Simulation summary

Crystal; Symmetry; System; Theory; Remark; Result; measured
Pb2TeS; R-3m; (11-20) surface, 8.7 Å film; GGA-PBEsol; -; surface energy per unit area 0.34 J/m^2; -
cubic ReO3; Pm-3m; rhenium-site niobium (NbRe), site fraction 1/8; GGA-PBEsol; doubtful; electronic density of states near the Fermi level (within about 0.4 eV) 0.243 states/eV per atom; -
orthorhombic Si3C2Ge; Imm2; (1 0 0) slab, 9.6 Å thick film; GGA-PBEsol; -; "⟨dNN⟩ 1.947 Å; vertical distance between the film's topmost and bottommost nuclei 9.426 Å; closest atom–atom distance 1.795 Å"; -
tetragonal CaZnO2; P-4m2; zinc-site tin (SnZn), site fraction 1/8; HSE06@PBE; -; calculated gap between the highest occupied and lowest unoccupied levels 1.150 eV; -
LaI; P63/mmc; (11-20) surface, 4.0 Å film; GGA-PBEsol; doubtful: it includes the strain energy of another functional's geometry; surface energy per unit area 0.83 J/m^2; -
monoclinic Ag4SeTe; Pc; (0 1 0) slab, 4.3 Å thick film; HSE06@PBE; -; calculated energy gap 2.03 eV; -
trigonal ZrSSe; P3m1; sheet, 3L; rev-vdW-DF2; -; "⟨dNN⟩ 2.608 Å; thickness d from the bottommost to the topmost atom 15.08 Å; avg. interlayer spacing 6.020 Å"; -
monoclinic WSSe; Cm; sheet, 1 ML; HSE06@PBE; -; calculated energy gap 2.23 eV; WSSe (P3m1): optical gap = 1.9 eV (film, 1 layer, 0 K, photoluminescence)